When a freestanding sheet of NbWS4 is calculated with WC, the energy of formation is -1.04 eV per atom.
We ran LDA on BeBrCl (Pbam) (-2% uniaxial strain along [001]) and found that its hole mass (harmonic mean over directions) is 2.337 m_e.
We ran LDA on AsTaO2Se2 (Cmmm) and found that its calculated band gap is 0.00 eV.
When NaCl-type stannous sulfide is calculated with LDA, the bulk modulus is 66 GPa. As measured, SnS (Pnma) has a bulk modulus of 36.6 GPa (synchrotron powder XRD under pressure).